Experimentally, BaBiO3 (orthorhombic) has a density of 7.88 g/cm³. We ran DFT-r2SCAN on low-temperature monoclinic barium bismuthate (P21/c, #14) and found that its lattice parameter a is 6.201 Å, its b is 6.162 Å, its c-axis lattice parameter is 10.66 Å, its density is 7.879 g cm⁻³, its avg. NN distance r_NN is 2.264 Å and its conventional unit cell angle β is 125.3 °. In the lab, WO3 (P4/nmm) shows a = 5.25, c = 3.915 Å (α (tetragonal), phase stable 720 to 900 C). In the lab, WO3 (P21/c) shows a density of 7.27 g/cm³ (X-ray density). We ran DFT-HSE06 on tungsten trioxide (P4/nmm, #129) and found that its lattice parameter a is 5.299 Å, its c-axis lattice parameter is 3.957 Å and its density is 6.929 g cm⁻³. We ran r2SCAN+D3(BJ) on Hf2ZrSe4Te2 (P-3m1, #164) (+0.5% biaxial strain in the (0001) plane) and found that its lattice parameter a is 3.849 Å, its c-axis lattice parameter is 19.14 Å, its density is 6.893 g cm⁻³, its avg. NN distance r_NN is 2.723 Å, its minimum distance from Se to its nearest neighbors is 2.658 Å and its first-shell Se bond distance (max.) is 2.704 Å. When VSnPtSe6 (Cm) (spins ferromagnetic) is calculated with rVV10, the lattice parameter a is 19.96 Å, the b is 3.767 Å, the c-axis lattice parameter is 5.609 Å, the density is 6.604 g cm⁻³, the avg. NN distance r_NN is 2.575 Å and the conventional unit cell angle β is 91.33 °. We ran DFT-r2SCAN on KLaZrTiO6 (F-43m, #216) and found that its lattice parameter a is 8.033 Å, its density is 5.293 g cm⁻³ and its avg. NN distance r_NN is 2.139 Å. When ordered Hf0.25Zr0.25Ti0.5O2 (Cm, #8) (-1.6% biaxial strain in the (001) plane) is calculated with DFT-r2SCAN, the lattice parameter a is 10.68 Å, the b is 3.863 Å, the c-axis lattice parameter is 7.789 Å, the density is 5.396 g cm⁻³, the avg. NN distance r_NN is 1.956 Å and the minimum distance from Zr to its nearest neighbors is 2.002 Å. We ran DFT-r2SCAN on Mn4Cu3Al (Immm, #71) (at 12 GPa) and found that its lattice parameter a is 3.925 Å, its b is 3.976 Å, its c-axis lattice parameter is 11.01 Å, its density is 8.452 g cm⁻³, its avg. NN distance r_NN is 2.318 Å and its minimum distance from Mn to its nearest neighbors is 2.265 Å. When Ba3Ge4 (Immm, #71) (at 1.5 GPa) is calculated with DFT-r2SCAN, the lattice parameter a is 4.237 Å, the b is 5.016 Å, the c-axis lattice parameter is 19.41 Å, the density is 5.654 g cm⁻³, the avg. NN distance r_NN is 2.925 Å and the minimum distance from Ge to its nearest neighbors is 2.544 Å. When Ni3AuIn2 (P6/mmm, #191) is calculated with DFT-r2SCAN, the lattice parameter a is 5.148 Å, the c-axis lattice parameter is 4.354 Å, the density is 10.02 g cm⁻³ and the avg. NN distance r_NN is 2.594 Å. We ran DFT-r2SCAN on WMoP2Sb2 (Cm) (-2.4% biaxial strain in the (001) plane) and found that its lattice parameter a is 11.75 Å, its b is 3.207 Å, its c-axis lattice parameter is 5.547 Å, its density is 9.298 g cm⁻³, its avg. NN distance r_NN is 2.484 Å and its minimum distance from W to its nearest neighbors is 2.463 Å. In the lab, C3H6O (P21/c) shows a = 9.473, c = 8.983 Å (100 K, powder X-ray diffraction, on the paper's own axes). When C3H6O (P21/c, #14) is calculated with r2SCAN+D3(BJ), the lattice parameter a is 9.262 Å, the b is 4.033 Å, the c-axis lattice parameter is 8.848 Å, the density is 1.180 g cm⁻³, the avg. NN distance r_NN is 1.107 Å and the conventional unit cell angle β is 98.44 °. We ran DFT-r2SCAN on Hg3BiI3 (Pm) (-4.5% uniaxial strain along [010]) and found that its lattice parameter a is 7.693 Å, its b is 4.905 Å, its c-axis lattice parameter is 7.731 Å, its density is 6.977 g cm⁻³, its avg. NN distance r_NN is 2.843 Å and its minimum distance from Hg to its nearest neighbors is 2.763 Å. Experimentally, Ag2SiO3 (P212121) has a = 4.527, b = 7.108, c = 9.959 Å (diffraction, on the paper's own axes). Experimentally, unstrained Ag2SiO3 (orthorhombic, P212121) has a density of 6070 kg/m³. When silver metasilicate (P212121, #19) (-1.6% uniaxial strain along [010]) is calculated with DFT-r2SCAN, the lattice parameter a is 4.567 Å, the b is 6.870 Å, the c-axis lattice parameter is 10.25 Å, the density is 6.028 g cm⁻³, the avg. NN distance r_NN is 1.821 Å and the minimum distance from Ag to its nearest neighbors is 2.145 Å. We ran DFT-PBEsol on ZrTa2NiSi4 (Pmm2, #25) (at 3 GPa) and found that its lattice parameter a is 3.763 Å, its b is 6.536 Å, its c-axis lattice parameter is 4.788 Å, its density is 8.802 g cm⁻³, its avg. NN distance r_NN is 2.447 Å and its ⟨d⟩ from the Zr site to its 10 NNs is 2.885 Å. We ran r2SCAN+D3(BJ) on NbMo3Se6Te2 (P3m1, #156) (at 2 GPa) and found that its lattice parameter a is 3.370 Å, its c-axis lattice parameter is 25.74 Å, its density is 7.279 g cm⁻³, its avg. NN distance r_NN is 2.569 Å, its minimum distance from Nb to its nearest neighbors is 2.553 Å and its first-shell Nb bond distance (max.) is 2.759 Å. When ordered Mg2Zn0.5Hg0.5As2 (P3m1, #156) is calculated with DFT-HSE06, the lattice parameter a is 4.213 Å, the c-axis lattice parameter is 13.58 Å, the density is 5.273 g cm⁻³, the avg. NN distance r_NN is 2.668 Å, the minimum distance from Mg to its nearest neighbors is 2.586 Å and the first-shell Mg bond distance (max.) is 3.002 Å.